Computed values

MgTa2O6 (#136), C_{O} defect (site 1 of 2), 1 in 24 | HSE | computed largest spacing between adjacent energy levels near the Fermi level: 1.799 eV | computed ε(lowest unoccupied) − ε(highest occupied): 1.799 eV | total magnetic moment per cell: 2 μ_B | maximum local spin moment: 1.079 μ_B; vs expt.: undoped MgTa2O6 (P42/mnm): band gap = 4.28 eV (absorption edge in optical transmission)
AgNCO (Cmcm), Si substituting for O, 12.5% Si | MN15 | computed ε(lowest unoccupied) − ε(highest occupied): 2.472 eV | total magnetic moment per cell: 2 μ_B | maximum local spin moment: 0.415 μ_B